Simulation summary

At the evGW0@r2SCAN level, an aluminum atom occupying a vanadium lattice site in α-V$_2$O$_5$ in Pmmn, orthorhombic (1/8 substitution) shows a calculated max. energy gap near E$_F$ of 2.711 eV and a calculated E$_{LUMO}$ − E$_{HOMO}$ of 2.711 eV. Experimentally, undoped V2O5 (orthorhombic layered (Pmmn)) has an optical gap of 2.3 eV (single crystal, 300 K, transmission EELS).

According to GGA-PBEsol, MoWRu$_4$Ni$_4$ in Amm2, orthorhombic has a v$_L$ (polycrystal) of 6.036 km s⁻¹, a polycrystalline transverse sound velocity of 3.115 km s⁻¹ and a Debye temperature from elastic constants of 445.8 K.

At the r²SCAN level, a (110)-oriented surface of Y$_5$RuIr$_4$ in P4/mmm, tetragonal (9.6 Å slab) shows a mean nearest-neighbour (NN) spacing of 2.859 Å, a geometric slab thickness excluding atomic radii of 7.422 Å and a min. internuclear distance of 2.803 Å.

According to GGA-PBEsol, the (10-11) surface of TaMo6 in R-3m (7.6 Å film) has a work function of 4.1 eV.

According to r²SCAN, the (100) surface of CoAlGe in P4/nmm (5.8 Å film) has a work function of 4.8 eV.

According to r²SCAN, the (110) surface of NaBaHgBi in F-43m (8.5 Å film) has an electron affinity of 3.0 eV.

According to HSE06, a neutral ruthenium-site vacancy in Li$_2$MgRuO$_4$ in P2/m, monoclinic (32-site supercell) has a calculated max. energy gap near E$_F$ of 0.852 eV, a calculated E$_{LUMO}$ − E$_{HOMO}$ of 0.148 eV, a net spin magnetisation per cell of 8 μ_B and a highest spin magnetic moment among all atomic sites of 1.885 μ_B.

According to LDA, a zirconium atom occupying a barium lattice site in cubic BaSi$_2$ (1/8 substitution) has a net spin magnetisation per cell of 0.002 μ_B and a highest spin magnetic moment among all atomic sites of 0.001 μ_B.